{"compound": "Al3B3N4P2", "space_group": "P3m1", "method": "rev-vdW-DF2", "cell volume per atom [Å^3/atom]": 13.3}
{"compound": "wurtzite gallium phosphide", "method": "PET-MAD-S 1.6+D3(BJ) (machine-learned potential)", "cell volume per atom [Å^3/atom]": 19.9, "measured": "GaP (F-43m): volume 20.24 Å³/atom (diffraction)"}
{"compound": "AlGa2PAs2", "space_group": "Imm2, orthorhombic", "method": "PBEsol", "cell volume per atom [Å^3/atom]": 22.3}
{"compound": "Cd2ZnCl6", "space_group": "C2/m, monoclinic", "method": "PET-MAD-S 1.6+D3(BJ) (machine-learned potential)", "cell volume per atom [Å^3/atom]": 23.5}
{"compound": "NaSrIn3P4", "space_group": "P-43m", "system": "+3% biaxial strain in the (001) plane", "method": "PET-OMAD-S+D3(BJ) (machine-learned potential)", "cell volume per atom [Å^3/atom]": 27.0}
{"compound": "CoNiGe2", "space_group": "Pmc21", "system": "+2% biaxial strain in the (100) plane", "method": "r²SCAN", "cell volume per atom [Å^3/atom]": 13.2}
{"compound": "W2Ir3Cu3", "space_group": "P-4m2, tetragonal", "system": "at 15 gigapascals", "method": "PBE", "cell volume per atom [Å^3/atom]": 13.3}
{"compound": "B1 indium nitride", "method": "LDA", "cell volume per atom [Å^3/atom]": 12.4, "measured": "InN (P63mc): volume 15.39 Å³/atom (diffraction)"}
{"compound": "InB3As4", "space_group": "R3m, rhombohedral", "system": "at 3 gigapascals", "method": "MACE-MPA-0 (machine-learned potential)", "cell volume per atom [Å^3/atom]": 16.5}
{"compound": "BaAu5", "space_group": "P6/mmm", "method": "r2SCAN+D3(BJ)", "cell volume per atom [Å^3/atom]": 22.2, "measured": "volume 21.23 Å³/atom (diffraction)"}
{"compound": "CoNi3Si8", "space_group": "Cmmm, orthorhombic", "system": "uniaxial [001] strain of -1.5%", "method": "MACE-MPA-0 (machine-learned potential)", "cell volume per atom [Å^3/atom]": 13.2}
{"compound": "NbWSi4", "space_group": "C2/m, monoclinic", "system": "under biaxial strain of -1% in the (001) plane", "method": "CHGNet 0.3.0 (machine-learned potential)", "cell volume per atom [Å^3/atom]": 14.2}
{"compound": "SrHgPBr", "space_group": "Pmm2, orthorhombic", "system": "uniaxial [001] strain of -1%", "method": "PBE", "cell volume per atom [Å^3/atom]": 31.6}
{"compound": "Ti3SiSe8", "space_group": "C2/m", "method": "PBEsol", "cell volume per atom [Å^3/atom]": 20.6}
{"compound": "iron (Fe)", "space_group": "I4/mmm, tetragonal", "method": "CHGNet 0.3.0 (machine-learned potential)", "cell volume per atom [Å^3/atom]": 10.7, "measured": "Fe (Im-3m): volume 11.64 Å³/atom (10 K, diffraction)"}
{"compound": "Ge3As4", "space_group": "Fd-3m, cubic", "method": "PBE", "cell volume per atom [Å^3/atom]": 23.1}